At the MGGAC level, Na₂TiTeO₆ (space group R3) (-2.4% equibiaxial strain in (0001), other strain components zero) shows a calculated smallest valence-to-conduction band gap at the same k-point of 3.951 eV.
At the HISS+SOC level, cadmium beryllium telluride (Cd₄BeTe₅) (space group R3m) (+2% [0001] uniaxial strain, lateral dimensions fixed) shows a calculated smallest valence-to-conduction band gap at the same k-point of 1.600 eV.
According to HSE06 hybrid DFT, ordered Mg₀.₂₅Hg₀.₅Zn₀.₂₅S (space group R3m) has a calculated smallest valence-to-conduction band gap at the same k-point of 1.552 eV.
At the DFT (PBEsol) level, Be₃CdS₂Se₂ (space group R3m) (constrained to the Be₃ZnS₂Se₂ lattice) shows a calculated smallest valence-to-conduction band gap at the same k-point of 1.595 eV.
At the PBE0 level, Tl₃PS₃ (space group R3m) shows a calculated smallest valence-to-conduction band gap at the same k-point of 2.387 eV.
According to HSE06+D3, 3R-ZnIn₂S₄ ((0001) plane strained biaxially by +1%) has a calculated smallest valence-to-conduction band gap at the same k-point of 1.237 eV. As measured, unstrained ZnIn2S4 (R3m) has a band gap of 2.99 eV (single crystal, 91 K, optical absorption).
According to HSE06 hybrid DFT, ZnSnP2 (space group P-4m2) (+2% biaxial strain in the (001) plane, other dimensions held) has a calculated smallest valence-to-conduction band gap at the same k-point of 1.207 eV. In the lab, ZnSnP2 (chalcopyrite, I-42d) shows a band gap of 1.45 eV (300 K, direct, undoped).
At the HSE06 hybrid DFT level, zinc vanadium oxide (ZnV₂O₆) (space group C2) ((100) plane strained biaxially by +1.5%) shows a calculated smallest valence-to-conduction band gap at the same k-point of 4.172 eV. In experiments on unstrained ZnV2O6 (C2/m), the smallest direct gap is 2.6 eV (powder, diffuse reflectance).